Calculated properties

| Crystal | Space group | Case | Theory | Remark | Volume [Å³/atom] | measured |
|---|---|---|---|---|---|---|
| Nb₃Mo₃CuAl | R3 | - | MACE-MPA-0 (machine-learned potential) | - | 16.1 | - |
| Tl₈C₄Te₂SeS | R3m | (112̄0)-plane biaxial strain: -1% | PET-OMat-S+D3(BJ) (machine-learned potential) | - | 24.8 | - |
| HfSiCSn | Cm | at 0.5 GPa | DFT (PBEsol) | - | 17.7 | - |
| perovskite RbMnF3 | Pm-3m | - | MACE-MPA-0 (machine-learned potential) | - | 16.2 | - |
| Cs₂NaSbCl₆ double perovskite | - | - | LAK | - | 30.9 | - |
| InGaO2 | P-6m2 | - | PBE+D3(BJ) | - | 14.9 | - |
| CaPb2Bi2 | P-3m1 | - | PET-OMAD-S (machine-learned potential) | - | 34.6 | - |
| Cs₂AgInCl₆ double perovskite | - | - | PET-MAD-S 1.6+D3(BJ) (machine-learned potential) | - | 28.6 | volume 28.68 Å³/atom (213 K, diffraction) |
| Ru₅CuAl₆ | Cmmm | - | PET-OMAD-S (machine-learned potential) | - | 13.1 | - |
| Ga6AlP3As4 | R3m | +2% biaxial strain in the (0001) plane | GFN1-xTB (tight binding) | - | 23.6 | - |
| Hf₃Nb₂Al₃ | P6₃/mcm | - | DFT (PBEsol) | - | 18.4 | - |
| In3Ga | Cmmm | - | DFT (r2SCAN) | - | 24.3 | - |
| Zr3Ti4N7 | C2/m | +1.6% uniaxial strain along [001] | PET-OMAD-S (machine-learned potential) | - | 10.5 | - |
| BaCd₂P₂ | P3̄m1 | (0001)-plane biaxial strain: -1.6% | PBE+D3(BJ) | - | 24.9 | - |
| CeGa₂Al₂ | I4/mmm | - | SevenNet-0 (machine-learned potential) | - | 19.8 | - |
| Al2InGa3N3P3 | P31m | - | DFT (LDA) | - | 15.5 | - |
| Fe₂PtNi | I4/mmm | - | DFT (PBEsol) | - | 12.1 | - |
| Ge7C | P3m1 | - | GFN1-xTB (tight binding) | - | 21.5 | - |
| NbW2 | I4/mmm | - | PET-OMat-S (machine-learned potential) | - | 16.8 | - |
| W₂Ni₃Si | P6₃/mmc | - | DFT (PBE) | - | 12.2 | - |
| SrMg₂CO | P3m1 | - | SevenNet-0 (machine-learned potential) | - | 15.8 | - |
| gray Se | - | - | PBE+D3+SOC | doubtful: it relaxed to a cell whose proportions differ from the given one's by over 8% | 24.9 | volume 27.26 Å³/atom (diffraction) |
| ordered Al₀.₅Ga₀.₅N | P6̄m2 | - | DFT (LDA) | - | 14.8 | - |
| PbCdI₄ | P3m1 | (0001)-plane biaxial strain: +2.4% | PET-OMAD-S+D3(BJ) (machine-learned potential) | - | 35.6 | - |